| Compound | Symmetry | Case | measured | Theory | Remark | Computed band gap [eV] |
|---|---|---|---|---|---|---|
| (101̄0)-oriented CsInI₂ surface | No. 164 | 4.5 Å film | - | r2SCAN | - | 2.53 |
| zinc-blende InSb | F-43m | (110) surface, 4.6 Å film | bulk InSb (cubic, F-43m): band gap = 0.18 eV (300 K) | LDA | - | 1.00 |
| CaZrBi2 | R-3m | (11-20) surface, 6.5 Å film | - | PBE | - | 0.00 |
| (1 0 0)-oriented SiGe surface | No. 119 | 7.9 Å film, hydrogen-capped | Si0.5Ge0.5 (alloy, amorphous): optical gap = 1.43 eV (film, hydrogenated a-Si,Ge:H, about 50 at.% Ge, magnetron sputtered, Tauc plot) | HSE06 | - | 1.84 |
| Sn₂GeSeTe₂ | No. 156 | - | - | HSE06@PBE | - | 0.55 |
| (1 0 1)-oriented NaBi surface | No. 123 | 14.1 Å film | bulk NaBi (P4/mmm): band gap = 0 eV (a metal, no gap) | LDA+SOC | - | 0.00 |
| CuInTe2 | I-42d | (110) surface, 4.4 Å film | bulk CuInTe2 (chalcopyrite, I-42d): band gap = 0.95 eV (298 K) | PBEsol | - | 0.92 |
| HfO₂ (hafnium(IV) oxide) | No. 29 | (0 1 0)-oriented surface, 15.2 Å film | bulk HfO2 (monoclinic, P21/c): band gap = 5.8 eV | HSE06@PBE | - | 5.28 |
| InGaSeTe | No. 160 | freestanding sheet, 3 layers | - | PBE+D3(BJ) | - | 0.17 |
| (1 0 0)-oriented Rh2O3(II)-type diindium trioxide surface | - | 12.0 Å film | bulk In2O3 (cubic, Ia-3): band gap = 2.8 eV | PBE | - | 1.00 |
| (1 0 0)-oriented Pb₃STe₂ surface | No. 139 | 6.7 Å film | - | r2SCANh | - | 0.00 |
| Zn₄S₃Se | No. 25 | - | - | r2SCAN | - | 2.35 |
| (112̄0)-oriented GaAlN₂ surface | No. 160 | 7.8 Å film | - | HSE06@PBE | - | 3.20 |
| LuTlPI | No. 160 | - | - | HSE06@PBE | - | 2.13 |
| scheelite-type yttrium vanadate | - | - | YVO4 (I41/amd): optical gap = 4.0 eV (approximate absorption edge) | HSE06 | - | 4.26 |
| rhombohedral LaGaO3 | R-3c | - | LaGaO3 (Pnma): band gap = 4.4 eV | PBE0 | - | 5.80 |
| ZnSO₄ (zinc(II) sulfate) | No. 82 | (1 0 0)-oriented surface, 5.0 Å film | - | PBE | - | 4.27 |
| (0001)-oriented hexagonal trisodium phosphide surface | No. 194 | 13.2 Å film | - | HSE06@PBE | doubtful: the k-mesh, or the interpolation on it, may be too coarse | 1.10 |
| MgZnTeSe | No. 160 | - | - | HSE06 | - | 1.51 |
| (0001)-oriented ilmenite-type zinc metatitanate surface | No. 148 | 4.6 Å film | bulk ZnTiO3 (R-3): band gap = 3.1 eV | PBEsol | - | 2.77 |
| (1 1 0)-oriented TiRu₂Cu surface | No. 123 | 8.7 Å film | - | PBEsol | - | 0.00 |
| (1 1 0)-oriented Pb₂OFCl surface | No. 67 | 8.0 Å film | - | PBE | - | 2.54 |
| (0 0 1)-oriented Co₂GeS₂Se surface | No. 4 | 11.1 Å film | - | PBE | - | 0.17 |
| (1 0 0)-oriented HgZn₂S₂Se surface | No. 44 | 5.9 Å film | - | HSE06@PBE | - | 2.65 |
| (0 1 0)-oriented Pt₃NiSi₄ surface | No. 11 | 5.3 Å film | - | r2SCAN | - | 0.00 |
| K₂MgCrF₆ | No. 139 | - | - | LDA | - | 0.95 |
| Na₆SO₅ | No. 143 | - | - | PBEsol0 | - | 3.65 |
| (112̄0)-oriented SrLi₄CTe surface | No. 160 | 10.6 Å film | - | HSE06 | doubtful: the cells may differ in a second way, such as a distortion that only some of them made, so their differences needn't come from the stated change | 0.48 |
| (1 1 0)-oriented CuSi₂N₃ surface | No. 36 | 9.5 Å film | - | HSE06 | - | 3.51 |
| Si2GeO6 | C2 | - | - | GW (G0W0 from PBE) | - | 7.83 |
| MoReSe₄ | No. 8 | - | - | PBE | - | 0.00 |
| ZnSeO₄ (zinc selenate) | No. 13 | (0 0 1)-oriented surface, 4.8 Å film | - | HSE06@PBE | doubtful: the cells may differ in a second way, such as a distortion that only some of them made, so their differences needn't come from the stated change | 4.88 |